GGA-PBEsol run on UAs (space group Pm-3m) finished: theoretical band gap = 0.0 eV; vs measured: UAs (Fm-3m): band gap 0 eV (a metal, no gap)
r2SCAN+D3(BJ) run on H1 Ta1 Te2 (space group R3m), Bi(Te) defect (site 2 of 2), 1 in 32 (remark: doubtful) finished: unit-cell parameter c = 22.08 Å
HSE run on ZrPtNi4 (space group F-43m), neutral Ni-on-Pt antisite, 24-atom cell, from the pure elements (remark: doubtful: it includes the strain energy of another functional's geometry) finished: ΔE_f = 1.5 eV
GGA-PBEsol run on BaAgAlH₆ (barium silver aluminum hydride) (space group F4̄3m), (110) face, 8.1 Å film finished: film thickness (nucleus to nucleus) = 7.904 Å, closest atom–atom distance = 1.653 Å
HSE run on paramontroseite vanadium(IV) oxide (space group Pnma), La(V) defect, 1 in 8 (remark: doubtful: the cell isn't fully relaxed) finished: DOS within ~0.4 eV of E_F = 0.001 states/eV per atom, total spin moment m_s of the cell = 6 Bohr magnetons, maximum local spin moment = 1.627 Bohr magnetons
GGA-PBEsol run on Co-Ag-Cu compound Co₂Ag₃Cu (space group P3m1), (112̄0) face, 5.4 Å film finished: specific surface energy = 1.3 J/m²
rVV10 run on Zr2NbTe6 (space group C2/m), sheet, 1 layer finished: cleaving energy = 0.4 J/m²
SevenNet-0 (machine-learned potential) run on Bi2 Cl1 O4 Yb1 (space group P4/mmm), neutral Clᵢ defect, 32-atom cell, from the pure elements finished: ΔE_f = 1.4 eV
MS0 run on disodium hexafluorotitanate (space group P3̄1m) finished: formation enthalpy = -3.3 eV per atom
r2SCAN+D3(BJ)-ATM run on Sn₂PtS₆ (tin platinum sulfide) (space group C2/m), atomically thin sheet, 2 layers finished: conduction band minimum below the vacuum level = 4.9 eV
BLYP run on La-In-Ga compound La₃In₂Ga₂ (space group C2/m), (010) face, 10.4 Å film finished: DOS within ~0.2 eV of E_F = 1.008 states/eV per atom
r²SCAN run on Ba-Pd-Zn-Ga compound Ba₂Pd₄Zn₃Ga (space group P4̄m2), neutral Gaᵢ defect, 30-atom cell, from the pure elements finished: ΔE_f = 0.9 eV
SevenNet-0 (machine-learned potential) run on Sn2S3Te (space group P3m1), neutral Sn interstitial, 24-atom cell, from the pure elements (remark: doubtful: it includes the strain energy of another functional's geometry) finished: ΔE_f = 0.0 eV
r²SCAN run on Ta-Ni compound Ta₂Ni₃ (space group P4/nmm), vanadium dopant on a Ta site (10-fold site), 1 in 16 finished: lattice parameter a = 3.131 Å, unit-cell parameter c = 13.59 Å, average bond length at the dopant site (10 nearest neighbors) = 2.519 Å, relative variation of the volume per atom = -0.852 %
SG4 run on CdHgSe₂ (cadmium mercury selenide) (space group Cm) finished: formation enthalpy = -0.4 eV per atom
GGA-PBEsol run on In1 Li2 Sb1 Se4(100) surface (space group I4̄m2), 8.4 Å film finished: valence band maximum below the vacuum level = 4.7 eV
r2SCAN+rVV10 run on Sr₃RuO₆ (strontium ruthenium oxide) (space group R3̄), neutral Va(O) defect (site 2 of 2), 40-atom cell finished: DOS within ~0.4 eV of E_F = 0.331 states/eV per atom, spin polarization near E_F = 98.01 %, total spin moment m_s of the cell = 10 Bohr magnetons, maximum local spin moment = 1.532 Bohr magnetons
PET-MAD-S 1.6 (machine-learned potential) run on La-Ir-Al compound LaIr₂Al₃ (space group Cmcm), neutral La(Ir) defect, 24-atom cell, from the pure elements finished: ΔE_f = 4.3 eV
PET-OMAD-S (machine-learned potential) run on La-Au-Zn compound La₂Au₃Zn₆ (space group P31m), neutral Va(Au) defect, 33-atom cell, from the pure elements (remark: doubtful: it relaxed to a cell whose proportions differ from the given one's by over 8%) finished: ΔE_f = 1.2 eV
HSE run on Y-Ag-Al compound YAg₂Al (space group Fm3̄m), (110) face, 7.1 Å film finished: theoretical band gap = 0.0 eV
OFR2 run on Ti-Mo-Co-Al compound TiMoCoAl (space group F4̄3m) finished: DOS within ~0.4 eV of E_F = 0.870 states/eV per atom, spin polarization near E_F = -6.31 %, maximum local spin moment = 1.559 Bohr magnetons
r²SCAN run on Sc-Ir-Cu compound Sc₃Ir₂Cu (space group P4/mmm), (110) face, 8.9 Å film finished: DOS within ~0.2 eV of E_F = 0.628 states/eV per atom
MS-B86bl run on Nb-Mo compound Nb₂Mo (space group I4/mmm) finished: DOS within ~0.2 eV of E_F = 0.903 states/eV per atom, average electron speed at the Fermi level = 5.284 10⁵ m/s
LDA run on Mg-Ni-Zn compound Mg₅NiZn₄ (space group P4/mmm), (110) face, 9.0 Å film finished: DOS within ~0.2 eV of E_F = 0.392 states/eV per atom
MS2 run on Pb7 S5 Se1 Te1 (space group Cm), neutral Se(S) defect (site 3 of 5), 42-atom cell, from the pure elements (remark: doubtful: it includes the strain energy of another functional's geometry) finished: ΔE_f = 0.0 eV
HSE12s run on Nb-In compound Nb₃In (space group P4/mmm), (110) face, 4.8 Å film finished: WF = 4.6 eV
HSE run on CaLaNiCu (space group Amm2), (010) surface, 5.9 Å film finished: WF = 3.3 eV
LDA run on AgCdInS₃ (silver cadmium indium sulfide) (space group Cm), (010) face, 8.1 Å film finished: conduction band minimum below the vacuum level = 4.8 eV
PBE0-1/3 run on Ba3V2O8 (space group R-3m), Mg substituting for V, 1 in 4 (remark: doubtful) finished: theoretical largest gap near E_F = 3.356 eV; vs measured: undoped Ba3V2O8 (R-3m): band gap 3.57 eV (powder, UV-vis diffuse reflectance)
GGA-PBEsol run on Ba-Pd-Sn compound BaPd₂Sn₂ (space group P4/nmm), (100) face, 4.7 Å film finished: WF = 3.6 eV
HSE06+D3(BJ) run on Pt2 Se3 Te1, atomically thin sheet finished: conduction band minimum below the vacuum level = 4.7 eV
r2SCAN+D3(BJ) run on Nb1 S1 Se2 Sn2 Te3 (space group Cm) finished: density ρ = 5.772 g/cc, average nearest-neighbour interatomic distance = 2.695 Å, lattice parameter a = 14.49 Å, unit-cell parameter b = 3.860 Å, unit-cell parameter c = 9.645 Å, interaxial angle β in the conventional cell = 105.7 deg